Computed values

Task: estimate the PET-MAD-S 1.6 (machine-learned potential) result for Ta3Nb2Se4 in Cm.
Answer: G_VRH 66.49 GPa, Young's modulus (Voigt–Reuss–Hill average) 168.5 GPa, highest Gamma-point phonon wavenumber of the calculated cell 256.4 1/cm, Nb5Se4–Ta5Se4 mixing energy (I4/m endmembers as reference) 11.11 meV/atom, isotropic Poisson ratio (VRH) 0.267 and aggregate compressional wave velocity VP 4.484 km/s

Q: What does mBEEF give for Ni substituting for Se (3-fold site) in Bi2Se3O10 in C2/c (1 in 6) (remark: doubtful: it includes the strain energy of another functional's geometry)?
A: The substitutional energy is 2.72 eV.

Q: What does HSE06 hybrid DFT give for a two-dimensional crystal of 14H-PbI2 in P3m1, #156 (1L)?
A: The computed E_gap is 3.30 eV.
As measured, PbI2 (R-3m) has a band gap of 2.98 eV (film, 1 layer, scanning tunnelling spectroscopy).

Task: estimate the SOGGA11 result for Zr2FeNi9 in P4/mmm, #123.
Answer: average DOS within approximately ±0.4 eV of the Fermi level 0.600 states/eV per atom, DOS spin polarization near EF -23.32 % and largest atomic spin magnetic moment 2.948 Bohr magnetons